First-principles data

VFeAs2 (Pmc2_1, no. 26), collinear uudd ordering | DFT-LDA | magnetization M: 0.00 μ_B/atom
BeO2 (Pa-3) | MACE-MPA-0 (machine-learned potential) | Voigt–Reuss–Hill shear modulus: 52.36 GPa | Young's modulus (Voigt–Reuss–Hill average): 143.8 GPa | C11: 207.3 GPa | C12: 179.6 GPa | C44: 116.4 GPa | isotropic Poisson ratio (VRH): 0.373
modified spinel dimagnesium silicate | DFT (PBEsol) | optical transition energy (median): 12.05 eV
Fe7Co2Al3 (Cm, no. 8) | EAM (force field) (remark: without LO-TO splitting) | highest Γ-point phonon frequency: 350 cm-1
TiNi2Sb (Fm-3m, no. 225) | DFT (PBEsol) | mean atomic volume: 13.8 Å3/atom
ScHfNO2 (I212121), +1% biaxial strain in the (001) plane | HSE06 hybrid DFT | calculated minimum vertical band gap: 3.905 eV | directionally averaged hole effective mass (harmonic mean): 0.893 m_0 | strain energy: 3.079 meV/atom | ⟨σ∥⟩ (tension positive): 4.281 GPa
Ti3Sb (Pm-3n, no. 223) | PET-MAD-S 1.6 (machine-learned potential) | mean atomic volume: 17.6 Å3/atom; vs measured: volume 17.76 Å³/atom (diffraction)
YZnPb2 (P4/nmm, no. 129) | PET-OMAD-S (machine-learned potential) | C44: 26.42 GPa | isotropic Poisson ratio (VRH): 0.297 | isotropic aggregate VP: 3.011 km/s | speed of sound (shear waves, polycrystal): 1.618 km/s | Debye temperature (elastic): 186.0 K
β-zirconium monosilicide (Cmcm, no. 63), under uniaxial strain of -3% in the [001] direction | r2SCAN meta-GGA | longest Si bond length in the first coordination shell: 2.945 Å | mean ε_trans: 0.902 %
FeRh4In5 (P4/mmm, no. 123) | TM (remark: doubtful) | magnetization M: 0.21 μ_B/atom
WSI4 (P-1, no. 2) | r2SCAN+D3(BJ) | mass density: 5.772 g cm⁻³ | avg. NN distance rNN: 2.499 Å | a-axis length: 7.142 Å | unit cell dimension b: 7.494 Å | lattice parameter c: 8.499 Å | d_avg (I site to first-shell neighbours): 2.707 Å
Sb2Te2Se (Immm, no. 71) | r2SCAN meta-GGA | R(589 nm): 63.17 % | extinction coefficient κ (λ = 589 nm): 4.292 | refractive index at 193 nm: 1.147 | extinction coefficient κ (λ = 193 nm): 1.131
KRbU2O6 (Fm-3m), +2% uniaxial strain along [111] | LDA+U | max. atomic spin moment ms: 0.854 μB | strain energy: 2.661 meV/atom | applied uniaxial stress (σ > 0 for tension): 2.727 GPa
Cu3AgO4 (Cmmm, no. 65) | HSE06 hybrid DFT | DOS within ~0.4 eV of EF: 0.393 states/eV per atom
Be2CuAlTe4 (I-42m, no. 121) | DFT (PBEsol) | total (electronic + ionic) dielectric constant: 10.1
Zr2NiAsP (P6_3/mmc, no. 194) | r2SCAN meta-GGA | DOS within ~0.2 eV of EF: 0.189 states/eV per atom